NaMgAs [P-6m2] was studied in HSE06, where its atomic volume equals 26 Å^3/atom. Experimentally, NaMgAs (P4/nmm) has a volume of 23.18 Å³/atom (diffraction).